Computed values

Cd2Sn2SiO8 (C2/m, monoclinic), P = 2.5 GPa by PBEsol+D3 => computed bandgap energy 0.96 eV
LaYTa2O8 (C2) by DFT-LDA => computed bandgap energy 3.97 eV
AgCu7 (P-6m2, hexagonal), P = 12 GPa by PBEsol+D3(BJ)+SOC => DOS within ~0.2 eV of EF 0.315 states/eV per atom
Ca2ZnSb2 (C2/m, monoclinic) by SG4 => heat of formation -0.69 eV per atom
ordered PbCdS1.5Se0.5 (Pmm2, orthorhombic) by SCAN (remark: doubtful) => CBM effective mass 0.48 m0
MnRhCoSi (F-43m, cubic), -3% equibiaxial strain in (001), other strain components zero by HSE12 => net magnetic moment μ 1.26 μB/atom
Heusler NbCo2Al by DFT (PBEsol) => net magnetic moment μ 0.50 μB/atom [measured: saturation moment per atom 0.338 μB (at 4.2 or 5 K)]
Bi2RuFeO6 (P4/mmm), at 10 GPa by HSE06 hybrid DFT => max. atomic spin moment ms 4.144 μB
Zr2GaB (R-3m) by r²SCAN+rVV10 => DOS within ~0.2 eV of EF 0.418 states/eV per atom, Fermi velocity averaged over the Fermi surface 5.155 10⁵ m/s
YCuGa (C2/m) by HSE06 hybrid DFT (remark: without LO-TO splitting) => maximum zone-center phonon frequency (no LO-TO splitting) 220 cm^-1
HfTaCoSi2 (I-4m2, tetragonal) by DFT (PBEsol) => heat of formation -0.16 eV per atom
chalcopyrite AgInSe2 by HSE06 hybrid DFT => V/N 28.3 Å³ per atom [measured: volume 27.27 Å³/atom (diffraction)]